1. Na2YSbTe4 (space group P2/m): TASK calculated band gap 1.77 eV
2. Si<sub>3</sub>CGe<sub>2</sub> (space group I-4m2): BLYP density of states within about 0.2 eV of the Fermi level 0.048 states/eV per atom
3. ScCuCo<sub>2</sub>C (space group P4/mmm): HSE calculated band gap 0.00 eV
4. TiAg5 (space group P4/mmm), on the lattice of ZrAg5: rev-vdW-DF2 density of states within about 0.2 eV of the Fermi level 0.625 states/eV per atom, spin polarisation near the Fermi level 1.27 %, largest spin moment on one atom 0.762 μB
5. La<sub>2</sub>AgIn<sub>3</sub> (space group Cm): GGA-PBEsol lowest optical phonon at the zone centre (negative if imaginary) 57.19 cm⁻¹, electron-phonon coupling constant λ 0.341, electrons' mean free path at 300 K 4.643 nm
6. Ba<sub>2</sub>CuO<sub>2</sub>F (space group R-3m), +1% biaxial strain in the (0001) plane: GGA-PBEsol energy relative to the unstrained cell 0.975 meV/atom, mean in-plane stress, positive in tension 0.732 GPa
7. Mg<sub>2</sub>Pd<sub>3</sub>Sn (space group P-3m1): HSE formation energy -0.86 eV/atom
8. Li2CaMgBr6 (space group R3): GGA-PBEsol elastic constant C33 46.96 GPa, elastic constant C44 14.72 GPa, highest zone-centre vibration of the computed cell 289.6 cm⁻¹, Poisson's ratio (Hill average) 0.295, longitudinal speed of sound in a polycrystal 3.509 km/s, transverse speed of sound in a polycrystal 1.893 km/s
9. TiCuGa<sub>2</sub> (space group P4/mmm): BLYP density of states within about 0.2 eV of the Fermi level 0.457 states/eV per atom, mean Fermi velocity 4.591 10⁵ m/s
10. ZnHfN<sub>2</sub> (space group I4<sub>1</sub>/amd): PET-OMAD-S (machine-learned potential) volume 11.0 Å³/atom
11. monoclinic ZrO2 (space group P21/c), -3.6% uniaxial strain along [010], other dimensions held: GW (G0W0@HSE06) calculated smallest direct gap 6.232 eV; vs experimental value: unstrained ZrO2 (monoclinic, P21/c): smallest direct gap = 5.3 eV (electron energy loss spectroscopy)
12. Mg<sub>2</sub>NiAu (space group Fm-3m): optPBE-vdW formation energy -0.41 eV/atom